- NbMo3 [P4/mmm]: DFT-PBEsol resistivity times mean free path, ρλ (mean over directions) 7.480 10⁻¹⁶ Ω m², resistivity times mean free path, ρλ (in the basal plane) 7.410 10⁻¹⁶ Ω m², resistivity times mean free path, ρλ (along c) 7.624 10⁻¹⁶ Ω m², Poisson's ratio (Hill average) 0.310, longitudinal speed of sound in a polycrystal 6.362 km/s, transverse speed of sound in a polycrystal 3.340 km/s
- hexagonal La2O2S, pressurized to 16 GPa: rSCAN volume 17.6 Å³ per atom [experimental value: La2O2S (P-3m1) at ambient pressure: volume = 19.70 Å³/atom (diffraction)]
- rhombohedral Al4C3 [R-3m], +2.4% uniaxial strain along [0001]: DFT-r2SCAN energy relative to the unstrained cell 7.273 meV/atom, uniaxial stress, positive in tension 8.477 GPa
- GaAl2P3 [I-4m2]: HSE06@PBE calculated smallest direct gap 2.594 eV
- rock-salt CsF, under biaxial strain of -2% in the (001) plane: DFT-r2SCAN volume 26.4 Å³ per atom [experimental value: unstrained CsF (Fm-3m): volume = 27.11 Å³/atom (diffraction)]
- VNbCS [R3m]: DFT-PBE calculated band gap 0.00 eV
- beta-cristobalite SiO2 [I-42d], under biaxial strain of +2.25% in the (001) plane: DFT-PBEsol volume 15.7 Å³ per atom [experimental value: unstrained SiO2 (P3221): volume = 12.56 Å³/atom (diffraction)]
- B2NP [P-4m2]: GFN1-xTB (tight binding) lowest optical phonon at the zone centre (negative if imaginary) 387.7 cm⁻¹